Computed values

Cd₃S₂Se [No. 71]; HSE06; average volume per atom 21.2 Å³/atom
ordered Al₀.₂₅Sc₀.₂₅In₀.₅N [No. 8]; mTASK; calculated electronic band gap 2.51 eV
AlSBr [No. 31]; HSE06+D3; lowest zone-centre optic mode frequency (negative when imaginary) 43.95 cm-1
NiCoHfSi₃ [No. 160], -1% equibiaxial strain in (0001); PET-OMAD-S (machine-learned potential); average volume per atom 14.1 Å³/atom
Zn₃PbTeSe₃ [No. 6]; HSE06; formation energy per atom -0.63 eV atom⁻¹
Al₄NP₃ [No. 38]; HSE06; calculated lowest direct bandgap 0.503 eV
Mn₂SrP₂ [No. 69]; TASK; DOS near E_F (about ±0.4 eV) 0.584 states/eV per atom; spin polarisation in the vicinity of the Fermi level 8.19 %; highest spin magnetic moment among all atomic sites 3.033 μ_B
RhLaGe [No. 109]; revTPSS (remark: doubtful: it includes the strain energy of another functional's geometry); formation energy per atom -0.86 eV atom⁻¹
La2NiN2 [I4/mmm]; PBEsol; calculated electronic band gap 0.00 eV
ordered MgHfAs₀.₅P₁.₅ [No. 6], pressurized to 1.5 GPa; r2SCAN; length of lattice vector a 6.488 angstrom; unit-cell edge length b 3.742 angstrom; cell parameter along the c axis 6.582 angstrom; density 6.307 g/cm³; average nearest-neighbor distance 2.634 angstrom; shortest Mg nearest-neighbour distance 2.648 angstrom
ZrZnK₂S₄ [No. 10]; HSE06; formation energy per atom -1.38 eV atom⁻¹
Ga2S3 [I41md]; PBEsol (remark: without LO-TO splitting); highest-frequency Γ mode without LO–TO splitting 395 cm-1; vs experiment: Ga2S3 (Cc): highest zone-centre phonon 407 cm⁻¹ (powder, Raman scattering)
K2MoOBr5 [I4mm]; r2SCAN; formation energy per atom -1.58 eV atom⁻¹
BaPdSn [P63/mmc]; HSE06; lowest zone-centre optic mode frequency (negative when imaginary) 44.22 cm-1
KSbS [P21/m]; r2SCAN; CBM effective mass 0.24 m₀
ZnAu₂Ni [No. 99]; r2SCAN+rVV10; average volume per atom 14.5 Å³/atom
MgCs₂GeCl₆ [No. 225]; HSE06; formation energy per atom -1.69 eV atom⁻¹
Pt₂PdSb₂ [No. 166], uniaxial [11̄00] strain of +2%, laterally clamped; r2SCAN; average nearest-neighbor distance 2.664 angstrom; shortest Pd nearest-neighbour distance 2.791 angstrom; longest Pd bond length in the first coordination shell 2.844 angstrom
rock-salt hafnium carbide; HSE06; DOS near E_F (about ±0.4 eV) 0.085 states/eV per atom
ordered Hf₀.₅Zr₀.₅RuSb [No. 115]; PBEsol; average volume per atom 20.4 Å³/atom
HfScO₂ [No. 194]; r2SCAN+rVV10; calculated electronic band gap 0.00 eV
ordered Ta₀.₇₅Nb₀.₂₅As [No. 5]; PBEsol; calculated electronic band gap 0.00 eV
Sn4SSe2Te [C2/m]; WC (remark: doubtful: it includes the strain energy of another functional's geometry); formation energy per atom -0.39 eV atom⁻¹
CoBi2O6 [P-31m]; PBEsol (remark: doubtful: two programs disagree under PBEsol); magnetic moment per atom 0.28 μ_B/atom